Simulation summary

## ZrMoN2 (C2/m), +1.6% biaxial strain in the (001) plane
PBEsol results
volume: 11.2 Å³ per atom

## Li3Ag (I4/mmm)
PW91 results
remark: doubtful
mean Fermi velocity: 7.601 10⁵ m/s

## indium monosulfide (InS) (No. 187), +3% biaxial strain in the (0001) plane
PBE+D3(BJ) results
remark: without LO-TO splitting
highest zone-center phonon: 272 cm⁻¹
experimental value: unstrained InS (Pnnm): highest zone-centre phonon 317.6 cm⁻¹ (single crystal, 300 K, Raman scattering)

## lithium nickel oxide (LiNiO2) (No. 123)
CHGNet 0.3.0 (machine-learned potential) results
shear modulus (Hill average): 37.76 GPa
Young's modulus (Hill average): 102.1 GPa
elastic constant C11: 180.1 GPa
elastic constant C12: 93.39 GPa
elastic constant C13: 64.75 GPa
elastic constant C33: 230.3 GPa

## Re3Te2Se2Br, two-dimensional structure
PBEsol results
electron affinity: 5.05 eV

## VTe2, sheet
PBEsol results
ionization energy: 5.15 eV

## wurtzite AlP (P63mc), at 3 GPa
GW (G0W0@PBE) results
theoretical band gap: 2.76 eV
experimental value: AlP (phase not stated) at ambient pressure: band gap 2.45 eV (approximate)

## PbSnSTe (No. 59)
LDA results
remark: doubtful: it includes the strain energy of another functional's geometry
formation energy: -0.38 eV per atom